First-principles data

* PbSnSTe in C2/m: r2SCAN E_form -0.44 eV per atom
* MgZnSi2Sb2P2 in C2: PBEsol V/N 23.6 Å3/atom
* Hf6Se5S in P-62m: LDA D(E) averaged from about 0.4 eV below to about 0.4 eV above EF 0.336 states/eV per atom
* Ni2InAuSn2 in P-4m2: PBEsol lowest q = 0 optical phonon frequency ν_opt (minus sign if imaginary) 74.63 1/cm
* Al4NP2Sb in P-4m2, (110)-plane biaxial strain: +0.8%: r2SCAN lowest q = 0 optical phonon frequency ν_opt (minus sign if imaginary) 73.07 1/cm
* Co2ZnGe2 in P-3m1: HSEsol V/N 12.7 Å3/atom
* ordered ZrS1.5Se0.5 in Pm: rVV10 directional harmonic mean hole mass ⟨1/mh*⟩⁻¹ 0.676 m_e, Voigt–Reuss–Hill shear modulus 23.38 GPa, VRH-averaged elastic modulus E 58.05 GPa, Hill-averaged Poisson ratio 0.241
* delafossite AgAlO2 in R-3m, P = 12 GPa: PBEsol (remark: doubtful: the k-mesh, or the interpolation on it, may be too coarse) average linear thermal expansion coefficient at room temperature 4.530 ×10⁻⁶ K⁻¹, mean Gruneisen parameter ⟨γ⟩ (300 K) 1.052
* B4AlN2As3 in R3m: r²SCAN+SOC theoretical bandgap 0.00 eV
* BaPtZn2Ge in I4mm: PBEsol in-plane ρλ product 17.02 10⁻¹⁶ Ω m², ρλ figure of merit for c-axis transport 18.77 10⁻¹⁶ Ω m², Hill-averaged Poisson ratio 0.338, longitudinal acoustic velocity (polycrystalline average) 3.608 km/s, polycrystalline transverse sound velocity 1.784 km/s, θD from elastic constants 217.6 K
* TiN in Pm-3m: r2SCAN density 4.414 g/cm^3, average nearest-neighbor distance ⟨dNN⟩ 2.059 angstrom, unit-cell parameter a 4.118 angstrom, avg. NN distance at the Ti site (4 neighbors) 2.059 angstrom; vs measured: TiN (Fm-3m): density 5.43 g/cm³ (theoretical density)
* HfSe2 in Pca21: HSE06 theoretical direct band gap 1.896 eV; vs measured: HfSe2 (1T, P-3m1): smallest direct gap 2.02 eV (reflectivity)
* LaPt2Al3 in P6/mmm: HSE06 E_form -1.12 eV per atom
* PdNi2Ge4 in R-3m: HSE06 V/N 15.1 Å3/atom
* MgLa4Zn in P4/mmm: HSE06 (remark: doubtful: it includes the strain energy of another functional's geometry) E_form -0.15 eV per atom
* CsNa2LaI6 in R3: SCAN+rVV10 V/N 43.8 Å3/atom